DFT results

CrMoO4F (P4/nmm, No. 129) by r2SCAN+U => first-neighbor distance r(Mo–O) 1.76 Å, first-neighbor distance r(Cr–O) 1.95 Å, first-neighbor distance r(Cr–F) 1.97 Å
Zr5O2N5 (C2/m, No. 12) by r2SCAN => σ_abs/V for a small spherical nanoparticle in water at λ = 400–700 nm 5.8 μm²/μm³, σ_abs/V for a small spherical nanoparticle in water at λ = 700–1350 nm 9.4 μm²/μm³
lithium chromate (R-3, No. 148) by HSE06 => computed band gap 4.40 eV
tripod kagome Gd3Mg2Sb3O14 by r2SCAN => energy above the convex hull 0.0 meV/atom, E_coh 5.53 eV per atom, density 6.78 g/cm³, formation energy per atom including spin-orbit coupling -2.667 eV per atom
Ag3SbTe4 (Pmn2_1, No. 31) by r2SCAN+rVV10 => Ag 4d PDOS at EF (states/eV/Ag atom) 0.009, Sb 5s PDOS at EF (states/eV/Sb atom) 0.023, Sb 5p PDOS at EF (states/eV/Sb atom) 0.002, Te 5s PDOS at EF (states/eV/Te atom) 0.001, Te 5p PDOS at EF (states/eV/Te atom) 0.042
TaRh2Te6 (C2/m, No. 12) by r2SCAN+rVV10 => lightness in the CIE L*a*b* color space 75, a* 1, b* 0.00, chroma (C*ab) 1
Rb2POF5 (I4mm) by HSE06 => computed minimum direct band gap 6.70 eV, computed energy gap including spin-orbit interaction 6.69 eV
Li3ScU2Se6 (C2/m, No. 12) by r2SCAN => magnetization 0.25 T, DOS spin polarization at EF 100 %
Fe6GaSi (P4/mmm, No. 123) by r2SCAN => avg. Bader vol. (Fe) 11.3 Å³, avg. Bader vol. (Ga) 12.9 Å³, avg. Bader vol. (Si) 13.6 Å³
La5Ru2Au (I4/mcm, No. 140) by r2SCAN => first-neighbor distance r(La–Ru) 2.85 Å, first-neighbor distance r(La–Au) 3.38 Å
EuUBr6 (C2/c, No. 15), Mössbauer hyperfine parameters of 151Eu by r2SCAN+rVV10 => Eu isomer shift relative to EuF3 -9.5 mm/s
GaZrBr7 (Pc, No. 7) by r2SCAN+rVV10 => stiffness coefficient c44 4.0 GPa, stiffness coefficient c55 3.8 GPa, stiffness coefficient c66 1.9 GPa, stiffness coefficient c15 0.3 GPa, stiffness coefficient c25 0.1 GPa, stiffness coefficient c35 1.2 GPa
Ba2PtO3 (Immm, No. 71) by r2SCAN => ratio of bulk modulus to shear modulus 2.04, longitudinal sound velocity 4.53 km/s, speed of sound (transverse waves) 2.47 km/s, mean sound speed 2.75 km/s, θD 315 K, minimum lattice thermal conductivity κ_min 0.78 W m⁻¹ K⁻¹
BaEu2Si3O10 (P21/m) by r2SCAN => principal EFG component Vzz at the Ba site 8.81 ×10²¹ V/m², barium electric field gradient (EFG) asymmetry parameter 0.58, magnitude of e²qQ/h at the Ba site 50.3 MHz, highest nuclear quadrupole resonance frequency of barium 26.5 MHz
Pd4PtSn (Cmmm, No. 65) by r2SCAN => imaginary part of the interband dielectric function at 3 eV 12, imaginary part of the interband dielectric function at 5 eV 5.6
Ti4AlAsN2 (P-6m2, No. 187) by r2SCAN => stiffness coefficient c11 291 GPa, stiffness coefficient c12 95.2 GPa, stiffness coefficient c13 113 GPa, stiffness coefficient c33 326 GPa, stiffness coefficient c44 144 GPa
LaGeF7 (P2_1/c, No. 14) by r2SCAN => occupation n_4p per Ge atom 0.7, mean energy of the filled germanium 4p states measured from the valence band edge -3.83 eV, occupation n_2p per F atom 5.5, mean energy of the filled fluorine 2p states measured from the valence band edge -1.45 eV
MgH4C4O6 (C2/c, No. 15) by r2SCAN => stiffness coefficient c46 -3.9 GPa
NaMnBr3 (Ama2, No. 40) by r2SCAN+U+rVV10 => energy above the convex hull 75 meV/atom, density 3.33 g/cm³
MgCuSn2As4 (I-4) by r2SCAN+rVV10 => magnitude of e²qQ/h at the Cu site 3.59 MHz, highest nuclear quadrupole resonance frequency of copper 1.80 MHz, principal EFG component Vzz at the As site -18.2 ×10²¹ V/m², arsenic electric field gradient (EFG) asymmetry parameter 0.57, magnitude of e²qQ/h at the As site 137 MHz, highest nuclear quadrupole resonance frequency of arsenic 72.1 MHz
PaTe2Br2 (C2/m, No. 12) by r2SCAN+rVV10 => magnitude of ms(Pa) with SOC 0.58 μB
Ni3Mn3Te2O16 (Cm, No. 8) by r2SCAN+U => ratio of bulk modulus to shear modulus 1.75, longitudinal sound velocity 6.47 km/s, speed of sound (transverse waves) 3.68 km/s, mean sound speed 4.09 km/s, θD 550 K, minimum lattice thermal conductivity κ_min 1.6 W m⁻¹ K⁻¹
γ-tellurium dioxide by r2SCAN => rate of change of the band gap with pressure 14.7 meV/GPa, computed bandgap volume deformation potential αV -0.41 eV, computed V(∂Eg^dir/∂V) 0.83 eV, bulk modulus −V(∂P/∂V) 27.6 GPa [experiment: TeO2 (P43212): bulk modulus = 48.7 GPa (single crystal, resonant ultrasound down to 10 K)]
Ba3ZrSn2O9 (P-3m1) by r2SCAN => principal EFG component Vzz at the Zr site -0.021 ×10²¹ V/m², zirconium electric field gradient (EFG) asymmetry parameter 0.00, magnitude of e²qQ/h at the Zr site 0.087 MHz, highest nuclear quadrupole resonance frequency of zirconium 0.026 MHz, principal EFG component Vzz at the Sn site 0.23 ×10²¹ V/m², tin electric field gradient (EFG) asymmetry parameter 0.00